W2MoS3Se3, 2D slab; PBE (remark: doubtful); CBM depth below vacuum 3.73 eV
TiV3O8 in P2/m, P substituting for O (site 3 of 4), 12.5% P; HSE06; M_tot per cell 4 μ_B; largest local spin magnetic moment μ_spin 1.404 μ_B
GeSSe, P substituting for S in a sheet, 1 in 12; PBEsol; lattice parameter along the a axis 3.467 Å; z_max − z_min of the atomic positions 3.015 Å; average of the 3 shortest interatomic distances from the doping site 2.399 Å; relative change in area per atom -0.893 %
InGaSSe, sheet; PBE (remark: doubtful); ionization energy 6.04 eV
FeNiB2 in Pmc21; PBE; volume 7.9 A^3/atom
MgTiO3 in R32; PBE; electron band mass 2.16 m₀
AgCuIn4 in I422, neutral silver vacancy (V_Ag), 24-atom supercell; PBEsol; electronic DOS in a window of about ±0.4 eV centered on the Fermi energy 0.419 states/eV per atom
LaScSi2O7 in C2, neutral silicon vacancy (V_Si), relative to the pure elements, supercell of 33 atoms; PBE; formation enthalpy 12.03 eV
WMoGe2Si2 in Amm2, (010) surface, 4.6 Å film; PBE; mean nearest-neighbor separation 2.549 Å; slab thickness between the outermost nuclei 3.100 Å; shortest interatomic contact 2.485 Å
(001)-oriented monoclinic ZrO2 surface, 8.0 Å thin film; rigid-ion Morse (force field); specific surface energy 2.51 J m⁻² [experiment: ZrO2 (monoclinic, P21/c): mean surface energy 3.4 J/m² (surface enthalpy, anhydrous surface, averaged over facets, calorimetry on nanoparticles)]
MgZn, (100) film, about 8 Å thick ({11-20} on the underlying hexagonal axes), with In for the outermost Mg; PBEsol; electron work function 4.06 eV
CsLuS2 in R-3m, (11-20) surface, 6.0 Å film; r2SCAN; theoretical Eg^dir 2.234 eV
rock-salt MgSe in Fm-3m, (110) surface, 11.7 Å film; vdW-DF; ionization energy 5.03 eV
TiVO4 in Cmmm, neutral oxygen vacancy (Vac_O) (next to 1 Ti and 2 V), 24-atom supercell; PBE; electronic DOS in a window of about ±0.4 eV centered on the Fermi energy 0.417 states/eV per atom; spin polarization P close to the Fermi level 80.28 %; M_tot per cell 5.999 μ_B; largest local spin magnetic moment μ_spin 1.345 μ_B
Ga6P3AsSb2 in Pm, neutral lithium interstitial (Li_i), 24-atom supercell; PBEsol; maximum host-atom displacement Δr_max 0.121 Å
GeTe in Cm, (11-20) biaxial strain, ε∥ = -1.5%; PBEsol; lattice parameter along the a axis 7.102 Å; b 4.179 Å; length of lattice vector c 4.178 Å
(010)-oriented ordered W0.5Mo0.5 surface in Cmmm, 6.7 Å thin film; PBE+rVV10L (remark: doubtful: it includes the strain energy of another functional's geometry); specific surface energy 3.54 J m⁻²
MnBi2Te4 in R-3m; PBE+D3(BJ); volume 30.5 A^3/atom [experiment: volume 31.69 Å³/atom (diffraction)]
(010)-oriented CoNiSi2 surface in Pmn21, 10.3 Å thin film; PBEsol; electronic DOS in a window of about ±0.2 eV centered on the Fermi energy 0.737 states/eV per atom
In2AlP2Sb in Imm2, (010) surface, 8.6 Å film; CHGNet 0.3.0 (machine-learned potential); specific surface energy 0.22 J m⁻²
Mg2ZnO3 in P-6m2, copper dopant on a magnesium site (Cu_Mg) (site 2 of 3), with 8.33% copper; PBE; theoretical largest spacing between adjacent energy levels near the Fermi level 0.743 eV; theoretical HOMO-LUMO energy gap ΔEHL 0.743 eV
ZrSi2 in Cmcm, (110) surface, 10.7 Å film; LDA (remark: doubtful: it includes the strain energy of another functional's geometry); specific surface energy 2.14 J m⁻²
(110)-oriented Na3Cl2Br surface in I4/mmm, 5.7 Å thin film; PBE0@PBE; theoretical E_gap 6.74 eV
(001)-oriented ordered Ge0.5Si0.5O2 surface in P21, 21.1 Å thin film; LDA; ionization energy 8.07 eV